Simulation summary

Crystal	Space group	System	Method	Calculated lowest direct band-gap energy E$_{dir}$ [eV]	expt.
AgInTe$_{2}$ (1 1 0) surface	No. 122	6.7 Å film	HSE06@PBE	1.585	bulk AgInTe2 (I-42d): smallest direct gap 1.12 eV (300 K, absorption)
FO$_{2}$RbS	No. 11	-	PBE0@PBE	6.513	-
CdCl$_{2}$	No. 166	-	SCAN	4.269	band gap 6.4 eV (single crystal, near-normal-incidence reflectance)
GeSc$_{2}$Te$_{4}$ (1 0 0) surface	No. 119	5.8 Å film	HSE	1.761	-
S$_{3}$Sb$_{2}$	No. 62	ultrathin sheet, 2 layers	PBE0@PBE	2.540	bulk S3Sb2 (Pnma): smallest direct gap 1.72 eV (single crystal, optical absorption)
CaMg2Bi2	P-3m1	-	GGA-PBE	0.409	-
ordered AlP$_{0.5}$As$_{0.5}$ (11$\bar{2}$0) surface	No. 160	4.0 Å film	HSE06@PBE	2.971	-
BeSTeZn (0 1 0) surface	No. 8	7.7 Å film	LDA	2.616	-
LaLuO$_{6}$Y$_{2}$ (11$\bar{2}$0) surface	No. 156	3.7 Å film	HSE06@PBE	4.416	-
In2O3	-	(0001) film, about 10 Å thick, with Ga for the outermost In	GGA-PBE	1.657	-
Sn2GeSe6	P-31m	-	HSE06@PBE	1.001	-
GaLiS$_{2}$ (10$\bar{1}$0) surface	No. 164	9.2 Å film	PW91	1.670	bulk GaLiS2 (Pna21): band gap 4.15 eV